We ran HSE06+BSE on perovskite BiInO$_{3}$ [Pna2$_{1}$, orthorhombic] (+1% (010) biaxial strain) and found that its RI at 589 nm (incl. excitons) is 2.553. We ran G0W0+BSE on In3AlO6 [P-6m2] and found that its RI at 589 nm (incl. excitons) is 1.986. We ran HSE06+BSE on β-Si$_{3}$N$_{4}$ [P6$_{3}$/m, hexagonal] and found that its RI at 589 nm (incl. excitons) is 2.145. Experimentally, Si3N4 (P63/m) has a refractive index of 2.05 (β, at 589 nm, least principal value, depends strongly on additives or impurities). When GaAlN2 [R3m] (+1% uniaxial strain along [11-20]) is calculated with HSE06+BSE, the RI at 589 nm (incl. excitons) is 2.386. When BN [F$\bar{4}$3m, cubic] (strained +1.5% in shear between [110] and [001]) is calculated with HSE06+BSE, the RI at 589 nm (incl. excitons) is 2.243. Experimentally, unstrained BN (F-43m) has a refractive index of 2.1 (300 K, infrared). We ran G0W0+BSE on AlB2N3 [P3m1] (-1% biaxial strain in the (11-20) plane) and found that its RI at 589 nm (incl. excitons) is 2.190. We ran HSE06+BSE on CdSiN2 [I-42d] (at 15 GPa) and found that its RI at 589 nm (incl. excitons) is 2.318. When OII-HfO$_{2}$ is calculated with G0W0+BSE, the RI at 589 nm (incl. excitons) is 2.354. In the lab, HfO2 (phase not stated) shows a refractive index of 1.95 (infrared). We ran HSE06+BSE on SrY$_{2}$O$_{4}$ [Fd$\bar{3}$m, cubic] and found that its RI at 589 nm (incl. excitons) is 1.946. We ran HSE06+BSE on Mg$_{2}$GeO$_{4}$ [Cmc2$_{1}$, orthorhombic] (keeping the Mg$_{2}$SiO$_{4}$ lattice) and found that its RI at 589 nm (incl. excitons) is 1.893. In the lab, unstrained Mg2GeO4 (spinel, Fd-3m) shows a refractive index of 1.768 (at 589 nm). We ran HSE06+BSE on ordered Mg$_{0.5}$Zn$_{0.5}$SnO$_{3}$ [R3, rhombohedral] and found that its RI at 589 nm (incl. excitons) is 1.997. We ran G0W0+BSE on α-NaAlO$_{2}$ [R$\bar{3}$m, rhombohedral] and found that its RI at 589 nm (incl. excitons) is 1.738. Experiment gives NaAlO2 (Pna21) a refractive index of 1.566 (at 589 nm). When high-pressure clinoenstatite (MgSiO3) [C2/c] (-2.25% biaxial strain in the (001) plane) is calculated with HSE06+BSE, the RI at 589 nm (incl. excitons) is 1.723. In the lab, unstrained MgSiO3 (clinoenstatite) shows a refractive index of 1.66 (at 589 nm, single value). When CaTl2I4 [C2/m] (-3.6% uniaxial strain along [010]) is calculated with G0W0+BSE, the RI at 589 nm (incl. excitons) is 2.303. When CsMgBeI$_{5}$ [P1, triclinic] is calculated with HSE06+BSE, the RI at 589 nm (incl. excitons) is 2.044. We ran HSE06+BSE on ordered MgS$_{0.5}$Se$_{0.5}$ [I$\bar{4}$2d, tetragonal] and found that its RI at 589 nm (incl. excitons) is 2.303. We ran HSE06+BSE on AlB$_{4}$N$_{5}$ [I$\bar{4}$, tetragonal] and found that its RI at 589 nm (incl. excitons) is 2.148. We ran G0W0+BSE on 2H-SiC [P63mc] (+2.4% uniaxial strain along [1-100], other dimensions held) and found that its RI at 589 nm (incl. excitons) is 2.737. As measured, unstrained SiC (2H, P63mc) has a refractive index of 2.6686 (at 500 nm). We ran HSE06+BSE on MgIn$_{2}$SiO$_{6}$ [R$\bar{3}$, rhombohedral] and found that its RI at 589 nm (incl. excitons) is 2.070. We ran HSE06+BSE on rhombohedral CaHgI2 [R-3m] and found that its RI at 589 nm (incl. excitons) is 2.321. When YBiO2I2 [P4mm] is calculated with G0W0+BSE, the RI at 589 nm (incl. excitons) is 2.528. We ran HSE06+BSE on ordered Ba$_{0.25}$Sr$_{0.75}$O [Pm$\bar{3}$m, cubic] ((001) in-plane biaxial strain of +2%, no out-of-plane cell relaxation) and found that its RI at 589 nm (incl. excitons) is 2.014. We ran HSE06+BSE on K3ClBr2 [P-3m1] (at 0.5 GPa) and found that its RI at 589 nm (incl. excitons) is 1.779. We ran HSE06+BSE on calcium titanate-type MgAl$_{2}$O$_{4}$ (ε_[100] = +1.5%, uniaxial) and found that its RI at 589 nm (incl. excitons) is 1.809. Experimentally, unstrained MgAl2O4 (spinel, Fd-3m) has a refractive index of 1.717 (at 589 nm, natural gem spinel). We ran G0W0+BSE on LaScO$_{3}$ [P2$_{1}$/m, monoclinic] and found that its RI at 589 nm (incl. excitons) is 2.067. As measured, LaScO3 (Pnma) has a refractive index of 2.11 (film, ellipsometry at 400 nm). We ran HSE06+BSE on MgC$_{2}$ [P4$_{2}$/mnm, tetragonal] and found that its RI at 589 nm (incl. excitons) is 2.129. We ran HSE06+BSE on zinc blende AlN (strained +3.6% in shear between [001] and [110]) and found that its RI at 589 nm (incl. excitons) is 2.277. As measured, unstrained AlN (P63mc) has a refractive index of 2.2. We ran HSE06+BSE on GeSiO$_{3}$ [R$\bar{3}$, rhombohedral] and found that its RI at 589 nm (incl. excitons) is 2.140. We ran HSE06+BSE on y-Y$_{2}$Si$_{2}$O$_{7}$ and found that its RI at 589 nm (incl. excitons) is 1.828. Experimentally, Y2Si2O7 (phase not stated) has a refractive index of 1.744 (at 589 nm, greatest principal value). When thiogallate-type CdAl$_{2}$S$_{4}$ is calculated with HSE06+BSE, the RI at 589 nm (incl. excitons) is 2.417. When ScAg$_{2}$GaS$_{4}$ [I$\bar{4}$, tetragonal] is calculated with HSE06+BSE, the RI at 589 nm (incl. excitons) is 2.702. We ran HSE06+BSE on SrAl4O7 [C2/c] (+2% uniaxial strain along [010]) and found that its RI at 589 nm (incl. excitons) is 1.718. In experiments on unstrained SrAl4O7 (C2/c), the refractive index is 1.614 (at 589 nm, least principal value).